Calculated properties

## (100) Y2Sc2InN5 surface in C2/m, #12, 19.1 Å film
LDA results
work function: 3.61 eV

## (010) HfZrO4 surface in P2_1/m, #11, 5.4 Å film
LDA results
remark: doubtful: it includes the strain energy of another functional's geometry
specific surface energy: 2.12 J m⁻²

## MgCd2Zn3O6 in P3m1, #156
GGA-PBE results
unit-cell parameter a: 3.379 Å
unit cell dimension c: 16.70 Å

## ZrSSe in P3m1, #156, point defect S(Se)⁰ (site 1 of 3), 36-atom cell
r²SCAN+D3(BJ) results
average outward breathing displacement of the defect's nearest neighbours: -0.026 Å
maximum host-atom displacement: 0.028 Å

## Ca2MgNi3H9 in P-3m1, #164
GGA-PBEsol results
near-Fermi-level density of states (DOS, window half-width ≈ 0.4 eV): 0.146 states/eV per atom
enthalpy of mixing ΔH_mix from the R-3m end members CaNiH3 and MgNiH3: 0.232 meV atom⁻¹

## GaSe in P-6m2, sheet, 4 layers
PBE+D3(BJ) results
electron affinity: 4.07 eV
experiment: GaSe (phase not stated): electron affinity 3.35 eV

## NbWSe4 in P-6m2, #187, point defect Mo(W), 1 in 4
r²SCAN+rVV10 results
remark: doubtful: the cells may differ in a second way, such as a distortion that only some of them made, so their differences needn't come from the stated change
near-Fermi-level density of states (DOS, window half-width ≈ 0.4 eV): 0.352 states/eV per atom

## TiSnS3Se in Pm, #6, freestanding sheet, 2 layers
PBE+D3(BJ) results
remark: doubtful
work function: 5.93 eV

## Fe3C, (100) surface slab, about 8 Å thick
revPBE results
near-Fermi-level density of states (DOS, window half-width ≈ 0.2 eV): 0.861 states/eV per atom
near-EF spin polarization: -39.03 %
largest atomic spin magnetic moment: 2.820 Bohr magnetons

## (010) Mg2SnS3 surface in Immm, #71, 5.5 Å film
r²SCAN results
specific surface energy: 0.16 J m⁻²

## InAlPAs in Pmm2, #25
GGA-PBEsol results
polycrystalline shear modulus in the Voigt-Reuss-Hill approximation: 34.82 GPa
modulus of elasticity (Hill average): 89.57 GPa
Poisson's ratio (Voigt–Reuss–Hill average): 0.286
aggregate compressional wave velocity VP: 5.211 km s⁻¹
isotropic aggregate VS: 2.853 km s⁻¹
Debye characteristic temperature from elastic data: 328.2 K

## Sn4SiGe3 in Pm, neutral Sn vacancy (site 1 of 4), 32-atom cell, from the pure elements
GGA-PBEsol results
defect formation enthalpy ΔHf: 2.51 eV

## sphalerite-type CdSe, point defect Mn(Cd), 1 in 16
GGA-PBE results
remark: doubtful
net μ_spin per cell: 5 Bohr magnetons

## LaSbTe in P4/nmm, #129, point defect Te(i)⁰, 24-atom cell
GGA-PBE results
remark: doubtful
near-Fermi-level density of states (DOS, window half-width ≈ 0.4 eV): 0.370 states/eV per atom

## TiGeO4 in Cmmm, #65
GGA-PBE results
theoretical E_gap: 1.29 eV

## CdI2-type MgBr2 in P-3m1, sheet, 1 layer
PBE+D3 results
electron affinity: 2.08 eV

## Tl3InS4 in I422
PET-OMat-S (machine-learned potential) results
volume per atom: 27.2 A^3/atom

## SnF4 in I4/mmm, #139
LDA results
volume per atom: 12.2 A^3/atom
experiment: volume 13.01 Å³/atom (diffraction)

## antifluorite Na2Se in Fm-3m, #225
GGA-PBE results
theoretical direct gap Eg,dir: 2.024 eV

## WMoO6 in Pm, #6, freestanding sheet, 1 layer
vdW-DF-C09 results
remark: doubtful
electron affinity: 7.02 eV

## dhcp Co
RPBE results
near-Fermi-level density of states (DOS, window half-width ≈ 0.2 eV): 0.890 states/eV per atom
mean magnitude of the group velocity on the Fermi surface: 3.265 10⁵ m/s
near-EF spin polarization: -65.78 %
largest atomic spin magnetic moment: 1.737 Bohr magnetons
experiment: Co (phase not stated): ordered moment 1.71 μB (for Co, net of 3d and 4s parts, neutron diffraction)

## (110) antifluorite Na2Te surface, 10.4 Å film
PET-OMat-S (machine-learned potential) results
specific surface energy: 0.26 J m⁻²

## Cd3SeTe2 in Cm, #8, point defect As(Se), 1 in 5
GGA-PBE results
remark: doubtful
net μ_spin per cell: 0.144 Bohr magnetons
largest atomic spin magnetic moment: 0.020 Bohr magnetons

## ZrTi3O8 in Pm, Nb substituting for Ti (site 3 of 3), 1 in 6
PET-OMat-S (machine-learned potential) results
substitution energy: 1.77 eV